Calculations on Li10AuN3 (P-6m2, No. 187) with r2SCAN shifted to the HSE06 gap yield a refractive index n (λ → ∞) of 2.92, a clamped-ion dielectric permittivity ε(∞) of 8.52, an index of refraction at 589 nm of 3.03, a Δn (long-wavelength limit) of 0.326, an optical anisotropy Δn (589 nm) of 0.539 and a direct absorption onset at α = 1 μm⁻¹ of 1.09 eV.
Calculations on LaTaN2 (R-3m, No. 166) with r2SCAN meta-GGA yield an unscreened Drude plasma frequency ħω_p of 5.50 eV, a smallest principal Drude plasma energy ħω_p of 4.78 eV, an energy of the lowest plasmon mode of 2.73 eV, a width of the transparency window above the plasmon of 0.15 eV, a plasmonic quality factor −ε_1/ε_2 at 633 nm of 1.3 and a solar absorptance of an opaque sample of 32 %.
Calculations on Na3LiMo2O6 (P-1, No. 2) with r2SCAN+U yield a magnetic moment of 0.00 μ_B/atom.
With r2SCAN meta-GGA, we obtain for ScIn2NpO8 (Cmmm) a number of 3d electrons per scandium atom in filled states of 1.1, a band center ε_3d − E_VBM of occupied Sc states of -2.48 eV, a number of 5s electrons per indium atom in filled states of 0.5, a band center ε_5s − E_VBM of occupied In states of -4.83 eV, a number of 5p electrons per indium atom in filled states of 0.7 and a band center ε_5p − E_VBM of occupied In states of -3.22 eV.
Calculations on C2H5NS (P21/c, No. 14) with r2SCAN+rVV10 shifted to the HSE06 gap yield a refractive index at 589 nm normal to the bc plane of 1.65, a refractive index for 589 nm light polarised parallel to the c-axis of 1.83 and a n_b(589 nm) of 2.01.
With HSE06 hybrid DFT, we obtain for Ca2MnTaO6 (P-1) a computed energy gap of 3.09 eV.
With r2SCAN+rVV10, we obtain for KCaNpBr6 (P-31c, No. 163) a heat of formation of -2.05 eV/atom.
Calculations on LaMg5P4 (P-3m1, No. 164) with r2SCAN meta-GGA yield a fraction of daylight transmitted by a 10-nm-thick film of 68 %, a hyperbolic window width of 0.67 eV and an avg. Im ε_inter for λ from 800 to 2500 nm of 1.8.
Calculations on SrTi4O8 (C2/m, No. 12) with r2SCAN+U shifted to the HSE06 gap yield a refractive index n (λ → ∞) of 2.17, a clamped-ion dielectric permittivity ε(∞) of 4.72, an index of refraction at 589 nm of 2.30, a Δn (long-wavelength limit) of 0.506, an optical anisotropy Δn (589 nm) of 0.851 and a direct absorption onset at α = 1 μm⁻¹ of 1.64 eV.
With r2SCAN meta-GGA, we obtain for TaV4Sb4 (I4/m, No. 87) a resistivity × MFP, worst axis of 72.6 ×10⁻¹⁶ Ω m².
With r2SCAN+rVV10, we obtain for Cs2LiGeCl5 (Cmc21, No. 36) a m_h* along a of 1.9 m0, an effective hole mass along the crystallographic c axis of 3.2 m0 and a m*_h,b of 29 m0.
Calculations on CrSbSe3 (chromium antimony triselenide) (P21/m, No. 11) with r2SCAN + spin-orbit coupling yield a magneto-crystalline anisotropy energy density K_MCA of 0.092 MJ/m³, an anisotropy energy E_ani of 0.069 meV per magnetic atom, a magnetocrystalline anisotropy field μ₀H_A of 0.80 T, a magnetic hardness parameter κ of 1.18, a theoretical limit of the magnetic energy product (BH)_max of 17 kJ/m³ and a total spin magnetisation (μ₀M_spin) of 0.29 T. Measurements on CrSbSe3 (Pnma) find a saturation moment per atom of 0.6 μB (polycrystal, saturation magnetisation by VSM at 1.8 K).
With r2SCAN+rVV10, we obtain for Ca8AsP3Br4 (R-3m, No. 166) a mean net atomic charge of Ca from Bader analysis of 1.46 e, a mean net atomic charge of As from Bader analysis of -2.00 e, a mean net atomic charge of P from Bader analysis of -2.04 e and a mean net atomic charge of Br from Bader analysis of -0.88 e.
Calculations on Mg3Ag4Ga2 (C2/m, No. 12) with r2SCAN meta-GGA yield a resistivity × MFP, worst axis of 18.2 ×10⁻¹⁶ Ω m².
Calculations on Pb2Te2O7 (Cm) with r2SCAN shifted to the HSE06 gap yield a direct absorption onset at α = 1 μm⁻¹ of 3.71 eV, a computed offset of the absorption onset above the band gap of 0.22 eV, a direct absorption onset at α = 10 μm⁻¹ of 3.84 eV, a direct absorption coefficient at 589 nm of 0.00 per μm and a theoretical maximum power conversion efficiency of a 0.5 μm thick solar cell from direct absorption of 0.5 %.
Calculations on Cs3FeBr5 (I4/mcm, No. 140) with r2SCAN+U+rVV10 yield a volume of 38.1 A^3/atom.
With r2SCAN meta-GGA, we obtain for Zr2Nb3Ga4 (P21/c, No. 14) an elastic constant C46 of 0.2 GPa.
With r2SCAN meta-GGA, we obtain for Hf5Ru6Sb (Immm, No. 71) an average atomic basin volume of hafnium from Bader analysis of 12.7 Å³, an average atomic basin volume of ruthenium from Bader analysis of 19.8 Å³ and an average atomic basin volume of antimony from Bader analysis of 18.5 Å³.
Calculations on K3LiCr2Cl9 (P-3m1, No. 164) with r2SCAN+U yield a computed energy gap of 0.31 eV.
With r2SCAN shifted to the HSE06 gap + spin-orbit coupling, we obtain for LiTlPbCl4 (P21/m, No. 11) a refractive index n (λ → ∞) of 2.04, a clamped-ion dielectric permittivity ε(∞) of 4.18, an index of refraction at 589 nm of 2.13, a Δn (long-wavelength limit) of 0.112, an optical anisotropy Δn (589 nm) of 0.125 and a V-number of 17.
Calculations on Mg30SnVO32 (P4/mmm, No. 123) with r2SCAN+U yield a magnetisation μ_0M of 0.057 T.
Calculations on Sc8CN3S3 (R-3m, No. 166) with r2SCAN meta-GGA yield an intensity reflection coefficient at 450 nm of 24 %, an intensity reflection coefficient at 550 nm of 26 %, an intensity reflection coefficient at 633 nm of 23 % and an intensity reflection coefficient at 650 nm of 25 %.
With r2SCAN meta-GGA, we obtain for ScPt2Ga2 (P21/m, No. 11) a N(E_F) including spin-orbit coupling of 0.31 per eV per atom.
Calculations on HoAuGe (P63mc, No. 186) with r2SCAN meta-GGA yield a heat of formation of -0.92 eV/atom.
With r2SCAN meta-GGA, we obtain for SrVHTeO6 (P21/c, No. 14) a mean net atomic charge of Sr from Bader analysis of 1.69 e, a mean net atomic charge of V from Bader analysis of 2.25 e, a mean net atomic charge of H from Bader analysis of 0.64 e, a mean net atomic charge of Te from Bader analysis of 2.44 e and a mean net atomic charge of O from Bader analysis of -1.17 e.
Calculations on Cr2Pt9Ag (P4/mmm) with r2SCAN meta-GGA yield an average atomic basin volume of chromium from Bader analysis of 9.4 Å³, an average atomic basin volume of platinum from Bader analysis of 16.6 Å³ and an average atomic basin volume of silver from Bader analysis of 13.5 Å³.
Calculations on Ca3TeS2 (P-3m1, No. 164) with r2SCAN+rVV10 shifted to the HSE06 gap yield a real part of the refractive index at 589 nm with the electric field perpendicular to c of 2.42 and a refractive index for 589 nm light polarised parallel to the c-axis of 2.40.
Calculations on SnTe3 (Cmcm, No. 63) with r2SCAN+rVV10 yield an unscreened Drude plasma frequency ħω_p of 5.65 eV, a smallest principal Drude plasma energy ħω_p of 2.15 eV, an energy of the lowest plasmon mode of 5.59 eV, a plasmonic quality factor −ε_1/ε_2 at 633 nm of 0.55, a solar absorptance of an opaque sample of 32 % and a fraction of daylight transmitted by a 10-nm-thick film of 25 %.
Calculations on CaBiO(CO3)F (Pcca, No. 54) with r2SCAN meta-GGA yield a m_h* along a of 7.0 m0, an effective hole mass along the crystallographic c axis of 8.0 m0 and a m*_h,b of 27 m0.
Calculations on Li2SrSiSe4 (I-42m, No. 121) with r2SCAN meta-GGA yield a number of 3p electrons per silicon atom in filled states of 2.3, a number of 4p electrons per selenium atom in filled states of 5.0 and a band center ε_4p − E_VBM of occupied Se states of -2.07 eV.
Calculations on Sn2Bi2Po5 (P-3m1, No. 164) with r2SCAN+rVV10 yield a real part of the dielectric function at 633 nm of -32 and an ε″(633 nm) of 43.
With r2SCAN+rVV10, we obtain for BiICl4 (C2/c, No. 15) an electron effective mass of 1.50 m0.